1. Gd3Cu3Sb4 (space group No. 220), Si_Sb defect, substitution level 1/16: HSE (remark: doubtful) calculated widest band gap in the vicinity of the Fermi level 0.486 eV
2. NaSrVF6 (space group No. 149), neutral Sr_i defect, 27-atom supercell: PBE0 calculated widest band gap in the vicinity of the Fermi level 3.816 eV, total magnetization of the cell 8 μB, largest on-site spin moment 2.272 μB
3. BaMgBiF (space group P4/nmm), Cl substituting for F, 1 in 8: r²SCAN calculated widest band gap in the vicinity of the Fermi level 1.379 eV, calculated HOMO-LUMO energy gap ΔE_HL 1.379 eV [measured: undoped BaMgBiF (LaOAgS-type (1111) tetragonal, P4/nmm): band gap 0.9 eV (powder, diffuse reflectance)]
4. MgCd3Te4 (space group P-43m): SCAN+rVV10 calculated widest band gap in the vicinity of the Fermi level 1.377 eV, calculated HOMO-LUMO energy gap ΔE_HL 1.377 eV
5. AgCu2BiF8 (space group No. 97), neutral Ag_Cu defect, 24-atom supercell: DFT-LDA calculated widest band gap in the vicinity of the Fermi level 2.664 eV, calculated HOMO-LUMO energy gap ΔE_HL 0.000 eV
6. Tl3PO4 (space group No. 173), Si_P defect, substitution level 1/4: HSE calculated widest band gap in the vicinity of the Fermi level 3.263 eV, calculated HOMO-LUMO energy gap ΔE_HL 0.000 eV
7. InGa6As7 (space group No. 119): r²SCAN+SOC calculated widest band gap in the vicinity of the Fermi level 0.622 eV, calculated HOMO-LUMO energy gap ΔE_HL 0.622 eV
8. CdSiPAs (space group No. 9), Hg_Cd defect, substitution level 1/8: rev-vdW-DF2 calculated widest band gap in the vicinity of the Fermi level 1.014 eV, calculated HOMO-LUMO energy gap ΔE_HL 1.014 eV
9. ZrSnSe4 (space group No. 82), Ga_Sn defect, substitution level 1/5: HSE calculated widest band gap in the vicinity of the Fermi level 1.755 eV, calculated HOMO-LUMO energy gap ΔE_HL 0.000 eV
10. SrO2 (space group No. 63), Sc_Sr defect, substitution level 1/16: TASK calculated widest band gap in the vicinity of the Fermi level 2.944 eV, calculated HOMO-LUMO energy gap ΔE_HL 1.363 eV
11. stannite-type Cu2HgGeS4: PBEsol0+SOC calculated widest band gap in the vicinity of the Fermi level 1.878 eV, calculated HOMO-LUMO energy gap ΔE_HL 1.878 eV [measured: Cu2HgGeS4 (high-temperature orthorhombic, Pmn21): band gap 1.6 eV]
12. weberite-type Ca2Sb2O7, P_O defect (2-fold site), substitution level 1/28: r²SCAN calculated widest band gap in the vicinity of the Fermi level 0.972 eV, calculated HOMO-LUMO energy gap ΔE_HL 0.972 eV [measured: undoped Ca2Sb2O7 (Imma): band gap 3.6 eV (powder)]
13. Ba3CrO5 (space group I4/mcm): HSE calculated widest band gap in the vicinity of the Fermi level 2.882 eV, calculated HOMO-LUMO energy gap ΔE_HL 2.882 eV, largest on-site spin moment 1.622 μB
14. ordered Cd0.5Zn0.5Te (space group No. 156): HISS calculated widest band gap in the vicinity of the Fermi level 2.014 eV, calculated HOMO-LUMO energy gap ΔE_HL 2.014 eV
15. SiSSe (space group P-1), As substituting for S, 1 in 12: HSE06+D3(BJ) (remark: doubtful) calculated widest band gap in the vicinity of the Fermi level 1.679 eV
16. HfSe3 (space group No. 11): HSE calculated widest band gap in the vicinity of the Fermi level 0.949 eV, calculated HOMO-LUMO energy gap ΔE_HL 0.949 eV [measured: band gap 1.02 eV]